GAM gives tetragonal Ti2V2Pt intermetallic (No. 139) a near-Fermi-level density of states (DOS, window half-width ≈ 0.2 eV) of 1.052 states/eV per atom.
Experimentally, unstrained Ag (Fm-3m) has a volume of 16.87 Å³/atom (diffraction). SCC-DFTB (tight binding) gives Ag (Fm-3m) (-0.8% uniaxial strain along [111]) a mean atomic volume of 19.2 Å3/atom.
PBEsol gives monoclinic In2Al2P3Sb (No. 8) (on the lattice of In2Al2As3Sb) (remark: without LO-TO splitting) a highest phonon wavenumber at q = 0 (without LO–TO splitting) of 381 cm^-1.
Experimentally, unstrained CaMoO4 (powellite, tetragonal, I41/a) has a refractive index of 1.974 (at 589 nm). PBEsol gives powellite (calcium molybdenum oxide) (+3% biaxial strain in the (110) plane) a lowest Γ-point phonon frequency excluding acoustic modes (imaginary reported as negative) of 97.87 cm^-1, a one-third of the trace of the high-frequency dielectric tensor of 3.962 and a static refractive index n(0) averaged over directions of 1.990.
PET-OMat-S (machine-learned potential) predicts that triclinic Ag4Zn2SnGeS8 (No. 1) has an incompressibility of 55 GPa.
r2SCAN gives CsTl2NbSe4 (I-42m) (on the lattice of RbTl2NbSe4) a lowest Γ-point phonon frequency excluding acoustic modes (imaginary reported as negative) of 24.27 cm^-1, a one-third of the trace of the high-frequency dielectric tensor of 6.095, a static refractive index n(0) averaged over directions of 2.469 and an extraordinary minus ordinary refractive index of -0.383.
PBEsol predicts that BaLa2SnO6 (R3) (+3% uniaxial strain along [0001]) has a mean atomic volume of 16.9 Å3/atom.
PBEsol predicts that Fe2CrCSn (P4/mmm) (+1.5% uniaxial strain along [001]) has a mean atomic volume of 11.4 Å3/atom.
r2SCAN gives orthorhombic ordered CaS0.25Se0.75 (No. 65) a ρ of 3.514 g/cc, an average nearest-neighbour interatomic distance of 2.920 angstrom, a cell parameter a of 8.311 angstrom, a b lattice parameter of 11.75 angstrom, a length of lattice vector c of 4.154 angstrom and an average distance from the Ca site to its 6 nearest neighbors of 2.938 angstrom.
MS-PBEl gives orthorhombic RhAsO4 (No. 65) (on the lattice of RhSbO4) a near-Fermi-level density of states (DOS, window half-width ≈ 0.2 eV) of 0.274 states/eV per atom.
WC predicts that tetragonal Ni2CuSn intermetallic (No. 139) (-1% biaxial strain in the (001) plane) has a near-Fermi-level density of states (DOS, window half-width ≈ 0.2 eV) of 0.544 states/eV per atom and a Fermi-surface average of v_F of 5.264 10⁵ m/s.
PBEsol+DMFT predicts that triclinic manganese palladium oxide MnPdO4 (No. 2) has a maximum long-time d-shell magnetic moment in the paramagnetic phase of 2.939 μ_B and a largest equal-time local magnetic moment of any d shell of 3.141 μ_B.
MACE-MPA-0 (machine-learned potential) gives orthorhombic titanium oxide Ti3O (No. 63) a lowest Γ-point phonon frequency excluding acoustic modes (imaginary reported as negative) of 90.76 cm^-1.
SevenNet-0 (machine-learned potential) gives tetragonal CoNi2Ga3 intermetallic (No. 123) a G_H of 29.69 GPa, a Hill-averaged Young's modulus of 83.82 GPa, a C11 of 167.4 GPa, a C12 of 153.6 GPa, a C13 of 150.4 GPa and a C33 of 177.7 GPa.
GFN1-xTB (tight binding) gives CGe4Si (P3m1) a C44 of 28.83 GPa, a polycrystalline Poisson's ratio ν (Hill average) of 0.429 and an empirically predicted hardness H_V of 2.015 GPa.
r2SCAN gives Ta2CO (P3m1) a mean atomic volume of 13.6 Å3/atom.
mBEEF predicts that trigonal B2Al4P3As3 (No. 156) has an electron effective mass of 0.21 m₀.
r2SCAN predicts that tetragonal CaRu2SiP (No. 107) has a mean atomic volume of 16.3 Å3/atom.
PBEsol gives 1T-silicon ditelluride (No. 164) a mean atomic volume of 27.2 Å3/atom.
HSE06 gives Ir4Ga3Zn (P4/mmm) a near-Fermi-level density of states (DOS, window half-width ≈ 0.2 eV) of 0.129 states/eV per atom.
HSE06 gives rhombohedral Sc2CO (No. 166) a calculated minimum vertical band gap of 1.328 eV.
PET-MAD-S 1.6 (machine-learned potential) predicts that trigonal RaMgAsH (No. 156) has a C44 of 22.22 GPa, a polycrystalline Poisson's ratio ν (Hill average) of 0.287, a longitudinal acoustic velocity (polycrystalline average) of 3.470 km s⁻¹, a shear sound speed (polycrystalline) of 1.896 km s⁻¹ and a Debye characteristic temperature from elastic data of 216.6 K.
PBEsol gives tetragonal Ta2AgGa5 intermetallic (No. 123) a heat of formation of -0.03 eV/atom.
Experimentally, Lu2V2O7 (Fd-3m) at ambient pressure has an ordered moment of 0.95 μB (powder, for V, 5 K, SQUID saturation moment per V). HSE06 predicts that pyrochlore Lu2V2O7 (at 3 GPa) has a maximum site-projected spin moment of 0.876 μ_B.
PBEsol predicts that monoclinic WZr3Si3Ge (No. 6) has a mean atomic volume of 16.6 Å3/atom.
LDA predicts that tetragonal magnesium cobalt boride MgCoB (No. 129) has a near-Fermi-level density of states (DOS, window half-width ≈ 0.2 eV) of 0.212 states/eV per atom.
optB88-vdW gives Hf2Ge (I4/mcm) (-0.5% uniaxial strain along [110]) a near-Fermi-level density of states (DOS, window half-width ≈ 0.2 eV) of 0.361 states/eV per atom, an energy difference ΔE with respect to the unstrained lattice of 0.325 meV/atom and a uniaxial stress (tension positive) of -1.039 GPa.
TASK predicts that LiTaF6 (C2/m) (remark: doubtful) has an electron effective mass of 8.86 m₀.
optB86b-vdW predicts that tetragonal silver cadmium zirconium oxide Ag2CdZrO4 (No. 82) (remark: doubtful: the gap is so narrow that the bands may be inverted) has an orientationally averaged effective hole mass (harmonic average) of 2.267 m₀.
Experiment gives Ba2In2O5 (Ima2) an optical gap of 2.94 eV (at an unstated temperature, by diffuse reflectance spectroscopy, on a polycrystal). B3LYP gives orthorhombic barium indium oxide a calculated E_g of 2.54 eV.
HSEsol gives tetragonal scandium magnesium silicide Sc2MgSi2 (No. 127) (on the lattice of Sc2AlSi2) (remark: doubtful) a near-Fermi-level density of states (DOS, window half-width ≈ 0.2 eV) of 0.299 states/eV per atom.
MS2 gives HfTaIn4 (P4/mmm) (-2% biaxial strain in the (001) plane) a near-Fermi-level density of states (DOS, window half-width ≈ 0.2 eV) of 0.415 states/eV per atom.